CrSiS₃, 2D slab; DFT-PBE (remark: not the ground state); ionization energy: 5.87 eV
CdCl2-type CoCl2 (R-3m), sheet, 2 layers; rev-vdW-DF2; ionization energy: 6.39 eV
PbSnS₃, 2D slab; DFT-PBE (remark: doubtful); ionization energy: 6.47 eV
(11-20)-oriented hexagonal CsInO₂ surface (P6₃/mmc, No. 194), 6.8 Å thin film; LAK; ionization energy: 4.40 eV
rhombohedral SnSb₂Se₂Te₂ (R3m, No. 160), 2D slab, 1L; DFT (LDA) (remark: doubtful); ionization energy: 4.72 eV
rhombohedral BiSbSeTe₂ (R3m, No. 160), 2D slab, 3 monolayers; rev-vdW-DF2 (remark: doubtful); ionization energy: 5.03 eV
Bi₃SbTe₆, neutral tellurium vacancy (site 5 of 6) in a sheet, supercell of 20 atoms; optB88-vdW (remark: doubtful); ionization energy: 4.95 eV
BN (P-6m2), sheet, 1 layer; DFT (LDA); ionization energy: 6.09 eV
Sc2S2Se (I-4m2), (100) surface, 11.3 Å film; DFT (r2SCAN); ionization energy: 6.01 eV
(1 0 0)-oriented rutile GeO₂ surface (P4₂/mnm, No. 136), 11.1 Å thin film; DFT (r2SCAN); ionization energy: 8.78 eV
(11-20)-oriented hexagonal ZrSiC₂ surface (P6₃mc, No. 186), 8.2 Å thin film; DFT-PBEsol; ionization energy: 3.71 eV
(10-10)-oriented trigonal Sn₃SeTe₂ surface (P-3m1, No. 164), 15.1 Å thin film; HSE06@PBE; ionization energy: 4.27 eV
PbSe, (110) surface slab, around 13 angstroms thick, outermost lead swapped out for tin; HSE06@PBE; ionization energy: 5.30 eV
zinc-blende InSb (F-43m), (110) surface, 11.6 Å film; DFT-PBEsol; ionization energy: 4.53 eV; vs measured: ionisation energy 4.77 eV (single crystal, (110) face, 300 K, p-type, 5e14 cm-3, photoelectric emission)
monoclinic SbPO₄ (P2₁/m, No. 11), 2D slab, 1L; PBE+D3(BJ); ionization energy: 6.70 eV
ZnS, (10-10) surface slab, around 13 angstroms thick, outermost sulfur swapped out for selenium; DFT-PBE; ionization energy: 5.54 eV
hexagonal GaTe (P6₃/mmc, No. 194), 2D slab, 3 monolayers; HSE06@PBE; ionization energy: 4.98 eV; vs measured: GaTe (C2/m): ionisation energy 4.95 eV
orthorhombic Sb₂Se₃ (Pnma, No. 62), 2D slab, 2 monolayers; DFT (LDA); ionization energy: 5.11 eV; vs measured: Sb2Se3 (orthorhombic, Pbnm setting, Pnma): ionisation energy 5.13 eV ((100) face, XPS valence band edge and secondary electron cut-off)
monoclinic ordered YBiSe₁.₅Te₁.₅ (Cm, No. 8), 2D slab, 1L; r2SCAN+rVV10 (remark: doubtful); ionization energy: 5.32 eV
(11-20)-oriented trigonal Mg₂ZnS₃ surface (P-3m1, No. 164), 3.6 Å thin film; PBE+D3; ionization energy: 5.55 eV
(1 0 0)-oriented monoclinic GaAlO₃ surface (C2/m, No. 12), 17.5 Å thin film; DFT-PBE; ionization energy: 6.77 eV
MgCdCl4, sheet; DFT-PBEsol; ionization energy: 7.92 eV
Ruddlesden-Popper Ba2SnO4 (I4/mmm), (001) surface, 13.2 Å film; PW91; ionization energy: 3.76 eV
2H-SnS₂ (P-3m1, No. 164), 2D slab, 1L; PBE+D3(BJ); ionization energy: 6.76 eV; vs measured: SnS2 (P-3m1): ionisation energy 6.44 eV (single crystal, 300 K, slight surface contamination, possible band bending, XPS)